First-principles data

| Compound | Space group | System | Theory | Remark | Result | experimental value |
|---|---|---|---|---|---|---|
| hcp Fe | P6_3/mmc | - | r2SCAN | - | DOS within ~0.2 eV of EF 1.116 states/eV per atom; Fermi-surface average of vF 3.981 10⁵ m/s | - |
| B3 AlP | - | under biaxial strain of -1% in the (110) plane | PBEsol | - | elastic strain energy 2.253 meV per atom; average of the two in-plane principal stresses (tension taken as positive) -1.749 GPa | - |
| rhombohedral GeTe | - | under biaxial strain of +1% in the (0001) plane | PBE | - | elastic strain energy 1.510 meV per atom; average of the two in-plane principal stresses (tension taken as positive) 0.834 GPa | - |
| intermetallic Ti3NbNi2Al6 | P2/m | - | PBE | - | DOS within ~0.4 eV of EF 0.612 states/eV per atom | - |
| barium zirconium telluride BaZrTe3 | P6_3/mmc | - | PET-OMat-S (machine-learned potential) | without LO-TO splitting | highest phonon wavenumber at q = 0 (without LO–TO splitting) 220 1/cm | - |
| TaMoS4 | P-6m2 | -1% biaxial strain in the (0001) plane | PBE+D3(BJ) | - | atomic volume 17.7 Å³/atom | - |
| sodium lithium hydride Na4LiH5 | I4/mmm | - | PBE | - | crystallographic density Dx 1.323 g cm⁻³; mean nearest-neighbor separation 2.244 Å; lattice parameter a 3.338 Å; lattice constant c 23.41 Å; average nearest-neighbor distance at the 6-coordinate H site 2.354 Å | - |
| Mo2WGeSi5 | Cm | -1.2% strain applied along the [010] axis | PBEsol | - | DOS within ~0.2 eV of EF 0.096 states/eV per atom; elastic strain energy 2.801 meV per atom; uniaxial stress (+ tensile, − compressive) -5.430 GPa | - |
| SiGe | R-3m | under biaxial strain of +0.75% in the (0001) plane | PBEsol | - | ε⊥ (normal to the (0001) plane) -0.312 % | - |
| tin silicide SnSi5 | P3m1 | - | r2SCAN | without LO-TO splitting | highest phonon wavenumber at q = 0 (without LO–TO splitting) 494 1/cm | - |
| indium telluride InTe | P6_3/mmc | - | PBEsol+D3 | - | atomic volume 33.8 Å³/atom | InTe (Fm-3m): volume 29.22 Å³/atom (diffraction) |
| ReNbS2Te2 | - | sheet, +2.4% biaxial strain in its plane | SevenNet-0 (machine-learned potential) | - | elastic strain energy 8.441 meV per atom; mean in-plane stress (σxx + σyy)/2 (negative in compression) 1.597 N/m | - |
| Cd2SnGeO6 | R3 | - | PET-OMat-S (machine-learned potential) | - | minimum optical phonon frequency ω_min at the Γ point (imaginary modes negative) 83.69 1/cm | - |
| Ga4Bi2Se6Te3 | - | isolated sheet, cell parameters taken from Bi2Sb4Se6Te3 | r2SCAN | - | electron affinity (EA) 5.56 eV | - |
| K2SeOF4 | Cmcm | - | PBEsol | doubtful | hole effective mass (harmonic mean over directions) 6.112 m_e | - |
| TiSiC2 | P3m1 | - | MACE-MPA-0 (machine-learned potential) | without LO-TO splitting | highest phonon wavenumber at q = 0 (without LO–TO splitting) 752 1/cm | - |
| pyrite-type GeO2 | - | - | PET-OMAD-S (machine-learned potential) | - | bulk modulus 259 GPa | GeO2 (amorphous): bulk modulus 24 GPa (adiabatic) |
| niobium tungsten sulfide NbWS4 | P-6m2 | - | LAK | doubtful: it includes the strain energy of another functional's geometry | E_form -0.99 eV/atom | - |
| manganese aluminum gallium carbide Mn6AlGaC2 | Fm-3m | FM state | WC | - | calculated band-gap energy 0.00 eV | - |
| CaRbBr2I | Pmma | - | r²SCAN+D4 | - | calculated lowest direct bandgap 4.229 eV | - |
| lead zirconium titanium oxide Pb2ZrTiO6 | Pmm2 | - | LDA | doubtful: it includes the strain energy of another functional's geometry | E_form -2.67 eV/atom | - |
| gold copper gallium oxide AuCuGa2O4 | P-6m2 | - | MACE-MPA-0 (machine-learned potential) | - | minimum optical phonon frequency ω_min at the Γ point (imaginary modes negative) 46.25 1/cm | - |
| HfTi3O8 | I-42m | - | PBE | - | atomic volume 10.4 Å³/atom | - |
| Ag6CSe | P-6m2 | 12 GPa | PBEsol | - | DOS within ~0.2 eV of EF 0.271 states/eV per atom | - |